Calculated properties

AgAlHg2Te4 in I-42m, #121
functional: DFT (LDA)
remark: doubtful: the gap is so narrow that the bands may be crossed or inverted
calculated VBM–CBM gap: 0.0 eV

AgErTe2 in R-3m, #166
functional: DFT (PBEsol)
ΔHf: -0.8 eV per atom

TeTi3 in Pm-3n, #223
functional: DFT (PBEsol)
cell volume per atom: 17 Å^3/atom

WRu4Al3 in Pmmm
functional: SevenNet-0 (machine-learned potential)
incompressibility: 244 GPa

ordered AlAs0.6Sb0.4 in R3m, #160
functional: hybrid DFT (HSE06)
remark: doubtful: it includes the strain energy of another functional's geometry
ΔHf: -0.5 eV per atom

Hg3Pb3Se5Te in P3m1, #156
functional: PET-OMAD-S (machine-learned potential)
remark: without LO-TO splitting
maximum zone-center phonon frequency (no LO-TO splitting): 169 cm-1

Fe7Al2 in P-3m1, at 3 GPa
functional: DFT (PBEsol)
cell volume per atom: 11 Å^3/atom

CuCoP in P4/nmm
functional: DFT (LDA)
magnetization M: 0.0 μB per atom

Ni3Sn-type InTi3
functional: vdW-DF-cx
D(E) averaged from about 0.2 eV below to about 0.2 eV above EF: 0.954 states/eV per atom

Mn2FeNi9 in P-3m1
functional: DFT (r2SCAN)
D(E) averaged from about 0.4 eV below to about 0.4 eV above EF: 0.513 states/eV per atom
spin polarisation near the Fermi level: -36.94 %
highest spin moment of any atom: 3.623 μ_B

BrI3O4Sc4 in Cm, #8
functional: r2SCAN+D3(BJ)
ΔHf: -3.0 eV per atom

CdInPt2 in Pmm2, #25
functional: BEEF-vdW
cell volume per atom: 18 Å^3/atom

Ba2MgSr in F-43m, #216
functional: DFT (r2SCAN)
density: 3.425 g/cc
avg. NN distance rNN: 3.934 angstrom
unit-cell parameter a: 9.084 angstrom
average nearest-neighbor distance at the 8-coordinate Mg site: 3.934 angstrom

Ca2TeH2 in I4/mmm
functional: hybrid DFT (HSE06)
remark: doubtful: it includes the strain energy of another functional's geometry
ΔHf: -1.1 eV per atom

C2N3Ta2V3 in P-6m2, #187
functional: DFT (r2SCAN)
ΔHf: -0.8 eV per atom

AsHfY in P4/nmm, #129
functional: DFT (r2SCAN)
electrical resistivity at 300 K: 38 μΩ cm

Cd2InKTe4 in I-42m, #121
functional: MACE-MPA-0 (machine-learned potential)
GH: 5.38 GPa
E_VRH: 14.94 GPa
c11: 39.92 GPa
c12: 23.10 GPa
c13: 22.30 GPa
c33: 19.72 GPa

VAgGa2 in P4/mmm
functional: HISS+SOC
D(E) averaged from about 0.2 eV below to about 0.2 eV above EF: 0.276 states/eV per atom

Y2CS in R-3m
functional: DFT (r2SCAN)
unit-cell parameter a: 3.720 angstrom
lattice parameter c: 19.07 angstrom
density: 4.837 g/cc
avg. NN distance rNN: 2.606 angstrom
avg. distance from S to its 6 NNs: 2.825 angstrom

Ag3Ga2InTe6 in C2, #5
functional: DFT (PBEsol)
incompressibility: 47 GPa

Al2RhTi in P4/mmm, #123
functional: PET-OMAD-S (machine-learned potential)
c44: 106.7 GPa
νH: 0.254
polycrystalline longitudinal elastic wave velocity vl: 6.465 km/s
S-wave velocity of the polycrystalline material: 3.714 km/s
Debye temperature ΘD from the average sound velocity: 503.1 K

BrCa2ClO2 in C2/m, #12
functional: HSE06+D3(BJ)
remark: doubtful
hole effective mass mh* harmonically averaged over directions: 1.714 m_0

PtS6SnTi in P3m1, #156
functional: PET-MAD-S 1.6+D3(BJ) (machine-learned potential)
cell volume per atom: 20 Å^3/atom

wurtzite-derived zinc silicon nitride, +1% biaxial strain in the (001) plane, other dimensions held
functional: HISS
calculated minimum direct energy gap: 5.960 eV

AlGa2NP2 in I-4m2, #119, -3.6% biaxial strain in the (001) plane, other dimensions held
functional: rSCAN
strain energy Es: 39.74 meV atom⁻¹
average in-plane stress (σxx + σyy)/2 (tensile > 0): -11.02 GPa

Rb2Li2SSe in P4mm
functional: PET-MAD-S 1.6 (machine-learned potential)
cell volume per atom: 25 Å^3/atom

Cl4F2GeRb2 in C2/m, #12
functional: AM05
average electron effective mass: 0.86 m_0

CGe13 in I-4m2, #119
functional: vdW-DF2
cell volume per atom: 24 Å^3/atom

AuBiKRb in P21/m, #11
functional: DFT (LDA)
cell volume per atom: 33 Å^3/atom

BaMnWO6 in P312
functional: DFT (PBEsol)
incompressibility: 102 GPa

ordered Mg0.5Zn0.5O in I41/amd, #141, -0.75% biaxial strain in the (001) plane
functional: WC
calculated minimum direct energy gap: 3.118 eV
experiment: Mg0.5Zn0.5O (alloy, P63mc): band gap = 4.5 eV (film)

BaNiOS in Cmcm, #63
functional: DFT (r2SCAN)
incompressibility: 70 GPa